Task: estimate the HSEsol result for MgAs<sub>4</sub> (P4<sub>1</sub>2<sub>1</sub>2, No. 92).
Answer: atomic volume 22.7 Å^3/atom
In experiments on it, the volume is 22.91 Å³/atom (diffraction).

Task: estimate the PBE0, of the electrons alone, at long wavelengths result for lutetium(III) oxide (Amm2, No. 38).
Answer: refractive index anisotropy (Δn) 0.067 and RI 1.800
Measurements on Lu2O3 (Ia-3) find a refractive index of 1.9349 (single crystal, at 589.3 nm, small-prism refractometry).

Task: estimate the r2SCAN, from the optical spectrum result for DyNi4Cd (F-43m).
Answer: plasma frequency of the Drude term 3.42 eV

Q: What does hybrid DFT (HSE06) give for Ag<sub>2</sub>MgSnS<sub>4</sub> (I-4, No. 82)?
A: The theoretical bandgap is 1.93 eV.

Task: estimate the DFT (r2SCAN) result for Ta10Ga5GeC2 (P1).
Answer: ρ<sub>calc</sub> 13.46 g/cc, formation energy with respect to competing phases 213 meV per atom, atomisation energy per atom 6.53 eV/atom and DOS at E<sub>F</sub> 0.44 per eV per atom

Q: What does hybrid DFT (HSE06) give for Zn<sub>4</sub>In<sub>5</sub>RhV<sub>2</sub>O<sub>18</sub> (C2/m, No. 12)?
A: The theoretical bandgap is 2.61 eV.

Q: What does DFT (r2SCAN) give for the (102) surface of ordered Mg<sub>0.5</sub>Zn<sub>0.5</sub>S (I-42d, No. 122)?
A: The surface energy σ is 0.60 J/m².

Q: What does DFT (r2SCAN) give for the (100) surface of BeGa2O4 (Pnma)?
A: The surface energy σ is 1.34 J/m².

Q: What does r2SCAN+rVV10 give for Be<sub>2</sub>PH (P2<sub>1</sub>/m, No. 11)?
A: The G-modulus is 57 GPa and the Young modulus is 131 GPa.

Q: What does the Bethe-Salpeter equation (on r2SCAN's bands) give for (Se<sub>2</sub>S<sub>2</sub>)(SO<sub>3</sub>F)<sub>2</sub> (P-1, No. 2)?
A: The BSE binding energy of the lowest singlet exciton is 0.923 eV, the energy separation from S<sub>1</sub> to the first bright excitonic state is 394 meV, the energy difference ΔE between the first non-dark singlet state and the lowest singlet state is 123 meV, the first bright exciton's total oscillator strength is 0.48 per nm³, the first bright exciton's oscillator strength in its most strongly absorbed polarisation is 1.4 per nm³ and the E(S<sub>1</sub>) − E(T<sub>1</sub>) is 1080.9 meV.

Q: What does r2SCAN+rVV10 give for the (310) surface of nitrosyl fluoride (Pnma, No. 62)?
A: The surface energy σ is 0.12 J/m².

Q: What does r2SCAN+rVV10 give for the (01-12) surface of LaAcO<sub>2</sub>Te (P3m1, No. 156)?
A: The surface energy σ is 0.84 J/m².

Q: What does DFT (r2SCAN) give for Zr2CO (C2/c)?
A: The intraband plasma energy at the r2SCAN level is 4.98 eV, the r2SCAN square-wire resistivity ρ (w = 8 nm, T = 300 K) is 26.7 μΩ cm, the phonon contribution to the electrical resistivity at 77 K (Ziman formula) is 2.06 μΩ cm, the τ<sub>Drude</sub> (300 K, r2SCAN) is 8.1 fs, the temperature coefficient of the phonon-limited resistivity at room temperature in r2SCAN is 0.429 % per K and the maximum-to-minimum directional resistivity ratio from the r²SCAN functional is 3.34.

Task: estimate the DFT (r2SCAN) result for Cu5AgBe3Al (P4mm).
Answer: formation energy -0.08 eV/atom

Q: What does DFT (r2SCAN) give for Li<sub>4</sub>Pd (I4/m, No. 87)?
A: The atomic volume is 16.6 Å^3/atom.

Q: What does the Boltzmann equation for a metal (r2SCAN, scaled by Ziman's formula, with PBEsol's spin-orbit correction) give for ScIrSb (F-43m) (spin-orbit: if heavy)?
A: The phonon-limited resistivity at 77 K from the Ziman formula (r2SCAN, including any spin-orbit correction) is 5.79 μΩ cm.

Q: What does strained cells' stresses (r2SCAN+rVV10) give for Ag2MgSiTe4 (I-4) (temperature: 900, bands: hse06, carriers: electrons, doping: 19)?
A: The longitudinal elastic stiffness given to AMSET is 64 GPa.

Task: estimate the DFT (r2SCAN) result for Cs<sub>3</sub>Al<sub>3</sub>OSe<sub>4</sub>S (P-1, No. 2).
Answer: formation energy -1.63 eV/atom

Task: estimate the a learned potential, on a structure that the potential relaxed and DFT didn't result for CsRe<sub>3</sub>Te<sub>3</sub> (P6<sub>3</sub>/m, No. 176).
Answer: volume of the MLFF-optimized structure without DFT optimization 27.58 Å^3/atom, energy of formation ΔE<sub>f</sub> from a machine-learned interatomic potential at the geometry optimized with that potential rather than DFT -0.138 eV/atom and energy relative to competing phases from a machine-learning potential, on a geometry optimized with the potential but not with DFT 255 meV per atom

Task: estimate the DFT (r2SCAN) result for In<sub>2</sub>AlF<sub>9</sub> (P321, No. 150).
Answer: ρ<sub>calc</sub> 3.85 g/cc, formation energy with respect to competing phases 27 meV per atom and atomisation energy per atom 4.49 eV/atom

Q: What does DFT (r2SCAN) give for the (221) surface of Pt5Ga3 (Cmmm)?
A: The electron work function is 5.08 eV.

Q: What does r2SCAN+D4 give for ZrSiTe (P4/nmm)?
A: The magnetic moment per atom is 0.00 Bohr magnetons per atom.

Task: estimate the r2SCAN+rVV10 result for scandium monoboride (R-3m, No. 166).
Answer: bulk modulus B<sub>0</sub> 118 GPa

Q: What does DFT (r2SCAN) give for Ni<sub>2</sub>Ir<sub>2</sub>Pt (C2/m, No. 12) (wavelength: 633, thickness: 10)?
A: The yellowness (b*) is 3, the chroma is 3, the total solar absorptance of a smooth, flat surface is 23 %, the daylight transmittance at a film thickness of 10 nm is 11 %, the hyperbolic bandwidth is 0.00 eV and the reflectivity difference ΔR between polarisations at λ = 633 nm is 2 points.